Computed values

- wurtzite ZnS (space group P63mc): GW (G0W0 from PBE) theoretical E_g (direct) 3.400 eV; vs observed: band gap 3.91 eV (2H, 2 K, gap at Gamma)
- rhombohedral CdSnF6 (space group R-3), +3% (0001) biaxial strain: DFT-PBE cell volume per atom 17.6 Å³ per atom; vs observed: unstrained CdSnF6 (R-3): volume 15.06 Å³/atom (diffraction)